Calculated properties

Crystal	Space group	System	Functional	Result	observed
TiAg	R-3m, #166	-	PET-OMat-S (machine-learned potential)	formation energy from the elements 0.12 eV/atom	TiAg (P4/nmm): formation enthalpy -3.199 kJ/mol (powder, direct synthesis calorimetry)
GaAl3BAs5	R3m, #160	R3m ordering, 21% unlike pairs	PET-MAD-S 1.6+D3(BJ) (machine-learned potential)	G_Hill 47.04 GPa; polycrystalline Young's modulus (Hill) 117.5 GPa; second-order elastic constant C11 140.8 GPa; second-order elastic constant C12 46.00 GPa; second-order elastic constant C13 38.45 GPa; second-order elastic constant C33 176.4 GPa	-